First-principles data

Ba5Zr5Ge2S19 (P21) by DFT-HSE06 => calculated least direct gap 1.86 eV
SnCl3 (P312) by DFT-HSE06 => calculated least direct gap 1.97 eV
AsSeBr (P21/m) by DFT-HSE06 => calculated least direct gap 1.68 eV
LiCH3S (P21/m) by DFT-HSE06 => calculated least direct gap 3.71 eV
KZnI (P4/nmm) by DFT-HSE06 => calculated least direct gap 3.49 eV, density 2.40 g/cm³
tantalum pentoxide (Pmmn) by DFT-HSE06 => calculated least direct gap 4.52 eV [observed: Ta2O5 (Amm2): band gap = 4.0 eV (powder, diffuse reflectance)]
cesium oxotetrafluorovanadate(V) (P4) by DFT-HSE06 => calculated least direct gap 5.33 eV
K3NbO2Br4 (Amm2) by r²SCAN+rVV10 => calculated least direct gap 3.06 eV
thallium fluoride (Fm-3m) by DFT-HSE06 => calculated least direct gap 2.86 eV
sodium cyanate (R3m) by DFT-HSE06 => calculated least direct gap 6.14 eV
WO3N2H4 (P3221) by DFT-HSE06 => calculated least direct gap 4.81 eV
Li2NiO3 (C2/m) by DFT-HSE06 => calculated least direct gap 3.19 eV
NaOH·H2O (Cc) by PBE0 => calculated least direct gap 6.45 eV, density 1.60 g/cm³ [observed: NaOH(H2O)1 (orthorhombic, Pbca): density = 1.72 g/cm³]
Ba[BO(OH)2]2 (C2/m) by DFT-HSE06 => calculated least direct gap 6.99 eV
K4ZnAs2 (R-3m) by DFT-HSE06 => calculated least direct gap 1.49 eV
LiBiO2 (Pnma) by DFT-HSE06 => calculated least direct gap 1.98 eV
magnesium scandium selenide (Cmmm) by HSE06+D3 => calculated least direct gap 0.45 eV, density 4.73 g/cm³ [observed: MgSc2Se4 (Fd-3m): band gap = 2.3 eV (powder, optical absorption)]
KF2 (I4/mmm) by r²SCAN+rVV10 => calculated least direct gap 1.88 eV
CsLi2BAs2 (I4/mmm) by DFT-HSE06 => calculated least direct gap 2.28 eV
chalcopyrite silver gallium telluride by DFT-HSE06 => calculated least direct gap 1.19 eV, density 5.82 g/cm³, energy above competing phases -62 meV/atom [observed: band gap = 1.32 eV (chalcopyrite, 300 K), density = 6.05 g/cm³ (chalcopyrite, X-ray)]
ZnBeTe2 (I-42d) by DFT-HSE06 => calculated least direct gap 2.83 eV
KBr3 (Pnma) by DFT-r2SCAN => calculated least direct gap 2.53 eV
cubic titanium disulfide by DFT-HSE06 => calculated least direct gap 0.25 eV
Sc3C2Cl (P-3m1) by DFT-r2SCAN => calculated least direct gap 0.81 eV
TiPN3 (Cc) by DFT-HSE06 => calculated least direct gap 3.46 eV
LaAcGa2O6 (R32) by DFT-HSE06 => calculated least direct gap 5.26 eV
SbSeCl (Pnma) by optB86b-vdW => calculated least direct gap 1.48 eV
LiBeP (P4/nmm) by r²SCAN+rVV10 => calculated least direct gap 1.96 eV
Na2CoH5 (P4/mmm) by DFT-HSE06 => calculated least direct gap 2.80 eV
copper(I) iodide (P3m1) by DFT-HSE06 => calculated least direct gap 2.41 eV [observed: CuI (F-43m): band gap = 3.0 eV (approximate)]
K2PtBr6 (I4/m) by r²SCAN+rVV10 => calculated least direct gap 1.62 eV
KSi2BO6 (I41/a) by r²SCAN+rVV10 => calculated least direct gap 5.90 eV